DFT results

BeZnI₄ (#23) by HSE06+D3 => a-axis lattice constant 6.228 Å, b-axis lattice constant 6.417 Å, c-axis length 11.66 Å, mass density 4.149 g/cm^3, average nearest-neighbor distance 2.459 Å, average bond length from I to its 2 closest atoms 2.524 Å
HfSSe (#156), at 4 GPa by r²SCAN+D3(BJ) => a-axis lattice constant 3.630 Å, c-axis length 22.84 Å, mass density 7.379 g/cm^3, average nearest-neighbor distance 2.569 Å, smallest first-neighbour distance of sulfur 2.517 Å, distance from S to its farthest first-shell neighbor 2.531 Å
ordered Mg₀.₅Zn₀.₅S₀.₇₅Te₀.₂₅ (#156) by HSE => a-axis lattice constant 4.042 Å, c-axis length 13.35 Å, mass density 3.546 g/cm^3, average nearest-neighbor distance 2.443 Å, smallest first-neighbour distance of sulfur 2.343 Å, distance from S to its farthest first-shell neighbor 2.456 Å
strontium orthovanadate (#166) by r²SCAN => a-axis lattice constant 5.609 Å, c-axis length 20.12 Å, mass density 4.478 g/cm^3, average nearest-neighbor distance 1.883 Å, average bond length from V to its 4 closest atoms 1.707 Å [lab value: a = 5.621, c = 20.1 Å (powder X-ray diffraction)]
Ti3Sn2S5Se5 (P3m1), at 4 GPa by r²SCAN+D3(BJ) => a-axis lattice constant 3.538 Å, c-axis length 28.11 Å, mass density 5.103 g/cm^3, average nearest-neighbor distance 2.511 Å, smallest first-neighbour distance of tin 2.528 Å, distance from Sn to its farthest first-shell neighbor 2.625 Å
CuPt-ordered GaP₀.₅As₀.₅ (#160), +1% biaxial strain in the (0001) plane by r²SCAN => a-axis lattice constant 3.968 Å, c-axis length 19.18 Å, mass density 4.674 g/cm^3, average nearest-neighbor distance 2.393 Å, smallest first-neighbour distance of arsenic 2.439 Å, distance from As to its farthest first-shell neighbor 2.453 Å
InGaTe₃ (#36), +1.5% uniaxial strain along [100] by r²SCAN+D3(BJ) => a-axis lattice constant 4.297 Å, b-axis lattice constant 21.70 Å, c-axis length 6.943 Å, mass density 5.820 g/cm^3, average nearest-neighbor distance 2.679 Å, smallest first-neighbour distance of tellurium 2.584 Å
Ti₂Ge₅C₇ (#160) by r²SCAN => a-axis lattice constant 3.260 Å, c-axis length 56.16 Å, mass density 5.232 g/cm^3, average nearest-neighbor distance 1.989 Å, smallest first-neighbour distance of carbon 1.964 Å, distance from C to its farthest first-shell neighbor 2.067 Å
KNa₄CuO₂Se (#123) by r²SCAN => a-axis lattice constant 4.623 Å, c-axis length 8.712 Å, mass density 2.726 g/cm^3, average nearest-neighbor distance 2.275 Å, smallest first-neighbour distance of copper 1.781 Å, distance from Cu to its farthest first-shell neighbor 1.781 Å
WNi₆Zn (#123) by r²SCAN => a-axis lattice constant 3.574 Å, c-axis length 7.056 Å, mass density 11.08 g/cm^3, average nearest-neighbor distance 2.506 Å, smallest first-neighbour distance of nickel 2.502 Å, distance from Ni to its farthest first-shell neighbor 2.528 Å
In₂AlN₃ (#186) by r²SCAN => a-axis lattice constant 3.389 Å, c-axis length 16.68 Å, mass density 5.980 g/cm^3, average nearest-neighbor distance 2.017 Å
FrIn2Cl3 (I4/mmm) by r²SCAN => a-axis lattice constant 4.778 Å, c-axis length 19.90 Å, mass density 4.087 g/cm^3, average nearest-neighbor distance 3.039 Å, average bond length from In to its 6 closest atoms 3.307 Å